With DFT-HSE06, we obtain for monoclinic Pd5Ni [No. 12] a density of states within about 0.4 eV of the Fermi energy of 0.525 states/eV per atom, a spin polarization around the Fermi energy of -51.89 % and a largest single-site spin moment (m_max) of 1.565 μ_B.

With DFT (LDA), we obtain for an aluminum-on-tin substitution (Al_Sn) in a sheet of ZrSnS2Se2 (25% Al-doped, at an in-plane biaxial strain of -0.5%) a density of states within about 0.4 eV of the Fermi energy of 0.328 states/eV per atom.

Calculations on a neutral C vacancy (site 3 of 3) in monoclinic V6C5 [C2/m] (33-atom cell) with DFT-PBEsol yield a density of states within about 0.4 eV of the Fermi energy of 0.530 states/eV per atom.

Calculations on a neutral Mo vacancy in Mo6IrPt [Pm-3] (32-atom cell) with DFT-PBEsol yield a density of states within about 0.4 eV of the Fermi energy of 1.034 states/eV per atom.

With DFT-HSE06, we obtain for hexagonal SrPd3CuB [No. 191] a density of states within about 0.4 eV of the Fermi energy of 0.235 states/eV per atom.

Calculations on a neutral La vacancy in LaRuNAs [P4/nmm] (32-atom cell) with r²SCAN+D3(BJ)-ATM yield a density of states within about 0.4 eV of the Fermi energy of 0.379 states/eV per atom.

Calculations on neutral iridium on the rhodium site (Ir_Rh) (next to 2 Ir and 10 Rh) in orthorhombic IrRh3 [No. 47] (simulation box of 32 atoms) with r²SCAN+D3(BJ)-ATM yield a density of states within about 0.4 eV of the Fermi energy of 1.166 states/eV per atom.

Calculations on NbMo2Pt [P42/mmc] with optB88-vdW yield a density of states within about 0.4 eV of the Fermi energy of 1.117 states/eV per atom.

With DFT-PBEsol, we obtain for rhombohedral Zr2FeAl3 [No. 166] a density of states within about 0.4 eV of the Fermi energy of 0.949 states/eV per atom, a spin polarization around the Fermi energy of -8.08 % and a largest single-site spin moment (m_max) of 1.753 μ_B.

With DFT-PBEsol, we obtain for monoclinic PtNi3Ge4 [No. 6] a density of states within about 0.4 eV of the Fermi energy of 0.325 states/eV per atom, a G_Hill of 69.24 GPa, a Young's modulus (Voigt–Reuss–Hill average) of 181.1 GPa and a Poisson's ratio (Voigt–Reuss–Hill average) of 0.308.

With DFT-HSE06, we obtain for Zr3TiSb2As2 [P3m1] a density of states within about 0.4 eV of the Fermi energy of 0.270 states/eV per atom.

Calculations on neutral sulfur on the selenium site (S_Se) in cubic Lu4Se3S [No. 221] (simulation box of 32 atoms) with r²SCAN+D4 yield a density of states within about 0.4 eV of the Fermi energy of 0.442 states/eV per atom.

With DFT-PBEsol, we obtain for an antimony-on-aluminum substitution (Sb_Al) (next to 6 Al and 6 Co) in hexagonal Co2Al5 [No. 194] (1 in every 20 substituted) (remark: doubtful: the average over energy may be far from the value at the Fermi level itself, and can even change the other way) a density of states within about 0.4 eV of the Fermi energy of 0.326 states/eV per atom.

With DFT-HSE06, we obtain for an indium-on-gold substitution (In_Au) in rhombohedral Y2Rh3Au [No. 166] (1 in every 4 substituted) a density of states within about 0.4 eV of the Fermi energy of 0.584 states/eV per atom.

Calculations on an iron-on-nickel substitution (Fe_Ni) (next to 3 Ge and 3 Si) in monoclinic Pt4Ni4Ge5Si3 [No. 8] (1 in every 8 substituted) with DFT-HSE06 yield a density of states within about 0.4 eV of the Fermi energy of 0.225 states/eV per atom.

With mBEEF, we obtain for a scandium-on-copper substitution (Sc_Cu) in cubic Cu3AsS4 [No. 215] (1 in every 12 substituted) (remark: doubtful: the cell isn't fully relaxed) a density of states within about 0.4 eV of the Fermi energy of 0.339 states/eV per atom.

With optPBE-vdW, we obtain for hexagonal Ru5Pt [No. 189] a density of states within about 0.4 eV of the Fermi energy of 0.959 states/eV per atom.

Calculations on tetragonal Ti5Pd3 [No. 123] with DFT-r2SCAN yield a density of states within about 0.4 eV of the Fermi energy of 0.865 states/eV per atom.

Calculations on orthorhombic VMoGe4 [No. 65] with DFT-PBEsol yield a density of states within about 0.4 eV of the Fermi energy of 0.392 states/eV per atom and a mixing enthalpy with respect to I4/mmm MoGe2 and I4/mmm VGe2 of -0.317 meV/atom.

With BEEF-vdW, we obtain for cubic HfPtNi4 [No. 216] a density of states within about 0.4 eV of the Fermi energy of 1.222 states/eV per atom.

Calculations on monoclinic Zr4Ni8AlGaSb2 [No. 12] with DFT (LDA) yield a density of states within about 0.4 eV of the Fermi energy of 0.563 states/eV per atom.

Calculations on a lutetium-on-scandium substitution (Lu_Sc) (site 1 of 3) in tetragonal Sc5RuAu4 [No. 123] (with 10% lutetium) with SOGGA yield a density of states within about 0.4 eV of the Fermi energy of 0.709 states/eV per atom.

Calculations on hexagonal WTiMo2Te8 [No. 187] with DFT (LDA) yield a density of states within about 0.4 eV of the Fermi energy of 0.300 states/eV per atom.

With r²SCAN+rVV10, we obtain for the neutral vacancy (Va_Fe) (14-fold site) in A15 iron [No. 223] (simulation box of 32 atoms) a density of states within about 0.4 eV of the Fermi energy of 0.646 states/eV per atom, a spin polarization around the Fermi energy of -60.75 %, a total magnetic moment per cell of 84.32 μ_B and a largest single-site spin moment (m_max) of 2.987 μ_B.

With optB86b-vdW, we obtain for tetragonal diiron boride a density of states within about 0.4 eV of the Fermi energy of 0.885 states/eV per atom, a spin polarization around the Fermi energy of -7.52 % and a largest single-site spin moment (m_max) of 1.705 μ_B. Experimentally, it has an ordered moment of 1.9 μB (tetragonal CuAl2-type, for Fe).

Calculations on a neutral Mg-on-Rh antisite (14-fold site) in MgRh3B [Amm2] (30-atom cell) with DFT-PBEsol yield a density of states within about 0.4 eV of the Fermi energy of 0.602 states/eV per atom.

With v2-sregTM, we obtain for tetragonal Nb4FeP [No. 124] a density of states within about 0.4 eV of the Fermi energy of 0.945 states/eV per atom.

With HISS, we obtain for PtNiS4 [P-1] a density of states within about 0.4 eV of the Fermi energy of 0.130 states/eV per atom.

With DFT-r2SCAN, we obtain for tetragonal LaIn2Sn [No. 123] a density of states within about 0.4 eV of the Fermi energy of 0.483 states/eV per atom.

With DFT-PBEsol, we obtain for neutral palladium on the cobalt site (Pd_Co) in rhombohedral Co3PdNi3 [No. 146] (simulation box of 28 atoms) a density of states within about 0.4 eV of the Fermi energy of 1.141 states/eV per atom, a spin polarization around the Fermi energy of -62.97 %, a total magnetic moment per cell of 28.03 μ_B and a largest single-site spin moment (m_max) of 1.776 μ_B.

Calculations on Ta3Mo3C4 [P4mm] with WC yield a density of states within about 0.4 eV of the Fermi energy of 0.523 states/eV per atom.

Calculations on neutral scandium on the rhodium site (Sc_Rh) (next to 7 Ga, 6 Rh and 1 Sc) in monoclinic ScRh6Ga5 [No. 12] (simulation box of 36 atoms) with DFT-HSE06 yield a density of states within about 0.4 eV of the Fermi energy of 0.262 states/eV per atom.